1. CaClNSr (No. 166): GW (G0W0@r2SCAN) theoretical smallest direct gap 3.586 eV
2. CsRbTe<sub>2</sub> (No. 26), +2% (001) biaxial strain: DD-r2SCANH theoretical smallest direct gap 2.564 eV
3. GeSi (No. 187), shear strain of +1.2% between the [0001] and [11-20] directions: DD-r2SCANH theoretical smallest direct gap 1.295 eV
4. AlB<sub>2</sub>Ga<sub>2</sub>N<sub>5</sub> (No. 160): PBEsol theoretical smallest direct gap 2.945 eV
5. Sb2SnSe5 (P1), -1.6% biaxial strain in the (001) plane: rVV10 theoretical smallest direct gap 0.956 eV
6. MgHgZnSe3 (Cm): HSE06 theoretical smallest direct gap 1.738 eV
7. Ge<sub>5</sub>Si (No. 119): TPSS theoretical smallest direct gap 0.541 eV
8. CsTe<sub>4</sub>TlY<sub>2</sub> (No. 187): B3PW91 theoretical smallest direct gap 3.037 eV
9. bismuth tribromide (No. 12): LDA theoretical smallest direct gap 2.543 eV
10. ZrSiC2 (P3m1), -1.2% biaxial strain in the (0001) plane: HSE06 theoretical smallest direct gap 1.248 eV
11. tin(II) sulfide (No. 156): Hartree-Fock theoretical smallest direct gap 7.114 eV; vs experiment: SnS (Pnma): smallest direct gap 1.23 eV (20 K, photoreflectance)
12. PtSiTi (No. 216), +1% (110) biaxial strain: DD-RSH-CAM theoretical smallest direct gap 2.386 eV
13. β-tungsten(VI) oxide (No. 60): LDA theoretical smallest direct gap 1.476 eV; vs experiment: WO3 (P21/c): smallest direct gap 3.5 eV (direct optical gap, photoelectrochemical)
14. SSe<sub>5</sub>Zr<sub>3</sub> (No. 156): LDA theoretical smallest direct gap 0.831 eV
15. Ca<sub>4</sub>SSe<sub>7</sub>Si<sub>2</sub> (No. 6), -0.8% (100) biaxial strain: HSE06 theoretical smallest direct gap 3.327 eV
16. FeNbP (No. 216): PBEsol theoretical smallest direct gap 1.281 eV
17. CdGeNa<sub>2</sub>Se<sub>2</sub>Te<sub>2</sub> (No. 5), constrained to the Ag<sub>2</sub>CdGeTe<sub>2</sub>Se<sub>2</sub> lattice: PBE0 theoretical smallest direct gap 2.403 eV
18. GeSi<sub>3</sub> (No. 115): HSE06 theoretical smallest direct gap 1.230 eV
19. BiSbSeTe2 (P2/m), +1.5% uniaxial strain along [010], other dimensions held: HSE06+D3(BJ) theoretical smallest direct gap 0.189 eV, energy relative to the unstrained cell 1.946 meV/atom, uniaxial stress, positive in tension 1.376 GPa
20. BaTe<sub>4</sub>Tl<sub>2</sub> (No. 66): LDA (remark: doubtful: the gap is so narrow that the bands may be crossed or inverted) theoretical smallest direct gap 0.271 eV
21. GeO<sub>4</sub>Si (No. 65), under 4 GPa: PBEsol theoretical smallest direct gap 3.239 eV
22. ScInGa2N4 (Cm): PBE0 theoretical smallest direct gap 3.473 eV
23. rhombohedral BTO, -0.8% (11-20) biaxial strain: HSE06 theoretical smallest direct gap 4.189 eV; vs experiment: unstrained BaTiO3 (P4mm): smallest direct gap 3.05 eV (298 K, optical absorption)
24. Sr2NCl (R-3m), on the lattice of Ba2NCl: AM05 theoretical smallest direct gap 1.649 eV